| crystal | symmetry | case | theory | remark | result | experimental value |
|---|---|---|---|---|---|---|
| AlScLa2O6 | P4/mmm | on the lattice of La2LuAlO6 | DFT-r2SCAN | - | mean distance to the nearest neighbour 2.121 Å; mean distance from the Sc site to its 6 nearest neighbours 2.058 Å | - |
| cupric chromate | - | two-dimensional crystal | WC | - | work function 7.1 eV | - |
| zinc blende SiGe | - | +3.6% shear strain between [110] and [001] | Tersoff (force field) | - | energy relative to the unstrained cell 5.982 meV/atom; shear stress 2.497 GPa | - |
| PdFe2Ti | P4mm | - | MACE-MPA-0 (machine-learned potential) | - | formation energy -0.2 eV/atom | - |
| wakefieldite (yttrium vanadate) | - | - | DFT-PBEsol | without LO-TO splitting | highest zone-center phonon frequency 901 cm-1 | highest zone-centre phonon 890 cm⁻¹ (spontaneous Raman) |
| PdRuGeSi | P4mm | - | DFT-PBE | - | volume 14 Å³/atom | - |
| CaCN2 | R-3m | -0.5% biaxial strain in the (0001) plane | DFT-PBEsol | - | mean electron effective mass 0.60 m_e | - |
| anti-Ruddlesden-Popper Ca4Sb2O | I4/mmm | -1% biaxial strain in the (001) plane | PET-OMat-S (machine-learned potential) | without LO-TO splitting | highest zone-center phonon frequency 346 cm-1 | - |
| Sc2H3P3O9 | P63/m | +1.2% biaxial strain in the (0001) plane | DFT-PBE | - | lowest optical phonon at the zone centre (negative if imaginary) 78.61 cm⁻¹ | - |
| GaB2AsSb2 | Imm2 | - | DFT-r2SCAN | - | density 5.788 g/cm³; mean distance to the nearest neighbour 2.215 Å; lattice constant a 3.805 Å; lattice constant b 11.33 Å; lattice constant c 5.453 Å; mean distance from the B site to its 4 nearest neighbours 2.255 Å | - |
| NiCo3Si4 | R3 | - | DFT-PBEsol | - | density of states within about 0.2 eV of the Fermi level 0.401 states/eV per atom | - |
| Pb2Sn8Se5Te5 | Cm | - | PET-MAD-S 1.6 (machine-learned potential) | - | bulk modulus 32 GPa | - |
| SnSiGe2 | P3m1 | +3% uniaxial strain along [1-100], other dimensions held | AM05 | - | calculated band gap 0.0 eV | - |
| TiSnMn2O6 | R3 | - | SevenNet-l3i5 (machine-learned potential) | - | elastic constant C44 38.08 GPa; Poisson's ratio (Hill average) 0.359; longitudinal speed of sound in a polycrystal 6.492 km/s; transverse speed of sound in a polycrystal 3.045 km/s; elastic Debye temperature 447.1 K | - |
| L11 CoPt | - | - | DFT-PBEsol | - | density of states within about 0.2 eV of the Fermi level 1.030 states/eV per atom; mean Fermi velocity 4.026 10⁵ m/s; spin polarisation near the Fermi level -64.71 %; largest spin moment on one atom 1.853 μB | CoPt (CuAuI type, P4/mmm): ordered moment 1.6 μB (for Co, atomically ordered) |
| RuNb | Cmmm | - | DFT-PBE | - | volume 16 Å³/atom | RuNb (P4/mmm): volume 15.88 Å³/atom (diffraction) |
| HfLi8O6 | R-3 | at 2.5 GPa | DFT-r2SCAN | - | lattice constant a 5.399 Å; lattice constant c 15.21 Å; density 4.280 g/cm³; mean distance to the nearest neighbour 1.910 Å; mean distance from the Hf site to its 6 nearest neighbours 2.087 Å | - |
| tetradymite-type Sb2SeTe2 | R-3m | +0.8% biaxial strain in the (0001) plane | PBE+D3(BJ) | - | calculated band gap 0.0 eV | unstrained Sb2SeTe2 (R-3m): band gap 0.34 eV (296 K, optical transmission) |
| Ni8CN | Fm-3m | - | MACE-MPA-0 (machine-learned potential) | - | bulk modulus 211 GPa | - |
| Ni2TiZrSi4 | Pm | +4.5% biaxial strain in the (010) plane | DFT-PBEsol | - | density of states within about 0.2 eV of the Fermi level 0.364 states/eV per atom | - |
| elemental selenium | P3121 | +3% biaxial strain in the (0001) plane, other dimensions held | PBEsol+D3(BJ) | without LO-TO splitting | highest zone-center phonon frequency 200 cm-1 | unstrained Se (chain-structured selenium, P3121): highest zone-centre phonon 236 cm⁻¹ (powder, Raman spectroscopy) |
| CoAl2 | P-3m1 | at 2 GPa | EAM (force field) | - | volume 13 Å³/atom | - |
| GeSb2Se4 | I-4m2 | at 1.5 GPa | DFT-PBE | - | volume 26 Å³/atom | - |
| perovskite calcium ruthenium trioxide | - | +1.6% uniaxial strain along [100] | DFT-PBEsol | - | longest distance from Ca to its first shell of neighbours 2.639 Å; mean transverse strain -0.640 % | - |